According to r2SCAN+U, CrPu(BO3)2 (R-3) has a cell volume per atom of 10.8 A^3/atom.
At the r²SCAN level, CaY₃Ga₂ (Pmc2₁) shows a cell volume per atom of 26.1 A^3/atom.
According to r²SCAN, Ni₉GaGe₂ (P4/mmm) has a cell volume per atom of 11.0 A^3/atom.
According to r²SCAN, Mg₂Rh₃P (R3̄m) has a cell volume per atom of 14.9 A^3/atom.
At the r²SCAN level, Co2Rh3 (Immm) shows a cell volume per atom of 12.8 A^3/atom.
According to r2SCAN+rVV10, Cs₄AuIBr₂ (P2/m) has a cell volume per atom of 49.2 A^3/atom.
At the r²SCAN level, La₅Co₂Ni (I4/mcm) shows a cell volume per atom of 25.8 A^3/atom.
At the r²SCAN level, SrAg2Ga (P63/mmc) shows a cell volume per atom of 24.3 A^3/atom.
According to r²SCAN, MgNpO₄ (Cmmm) has a cell volume per atom of 12.3 A^3/atom.
According to r2SCAN+rVV10, C₂₆H₂₀B₂Cl₂N₄O₄ (P1̄) has a cell volume per atom of 10.1 A^3/atom.
At the r²SCAN level, Th₃HgC (Pm3̄m) shows a cell volume per atom of 26.1 A^3/atom.
At the r²SCAN level, Ba₂VN₃ (Cmce) shows a cell volume per atom of 18.4 A^3/atom.
According to r2SCAN+rVV10, KAgZnSe₂ (Cmme) has a cell volume per atom of 26.1 A^3/atom.
According to r²SCAN, YCuBC (P4/nmm) has a cell volume per atom of 12.6 A^3/atom.
According to r2SCAN+rVV10, TlSrHoCl₆ (P3̄1c) has a cell volume per atom of 32.2 A^3/atom.
At the r2SCAN+rVV10 level, Sr₃RhSb₂ (Pnma) shows a cell volume per atom of 31.2 A^3/atom.
According to r²SCAN, La₂RhPt (Amm2) has a cell volume per atom of 24.4 A^3/atom.
At the r²SCAN level, TmFe4B (P6/mmm) shows a cell volume per atom of 12.8 A^3/atom.
At the r²SCAN level, Cu₅S₂Cl₂ (C2/m) shows a cell volume per atom of 17.1 A^3/atom.
According to r2SCAN+U, Tl₂CrF₆ (P3̄m1) has a cell volume per atom of 15.7 A^3/atom.
According to r2SCAN+rVV10, Sr2RhAs2 (C2/m) has a cell volume per atom of 24.6 A^3/atom.
At the r²SCAN level, Ni₂Au (Fd3̄m) shows a cell volume per atom of 12.7 A^3/atom.
At the r²SCAN level, WRh₅ (Cmmm) shows a cell volume per atom of 14.0 A^3/atom.
At the r2SCAN+U level, Ce₂Ti₂O₇ pyrochlore shows a cell volume per atom of 12.7 A^3/atom.
At the r²SCAN level, Fe₂Co₃Pt₃ (Pmmm) shows a cell volume per atom of 13.1 A^3/atom.
At the r2SCAN+rVV10 level, La2S3 (I-42d) shows a cell volume per atom of 24.9 A^3/atom. When La2S3 (Pnma) is measured, the volume is 25.78 Å³/atom (diffraction).
According to r²SCAN, Tb₄RhIn (F4̄3m) has a cell volume per atom of 26.5 A^3/atom.
At the r2SCAN+U level, LiU₂O₆ (Pnn2) shows a cell volume per atom of 14.3 A^3/atom.
According to r2SCAN+rVV10, K₂UBr₆ (P3̄1m) has a cell volume per atom of 38.6 A^3/atom.
At the r²SCAN level, Cu5Ga3 (Cmmm) shows a cell volume per atom of 12.7 A^3/atom.
According to r²SCAN, LiBH3 (C2/m) has a cell volume per atom of 7.2 A^3/atom.
At the r2SCAN+rVV10 level, KLuMgTe₃ (Cmcm) shows a cell volume per atom of 33.0 A^3/atom.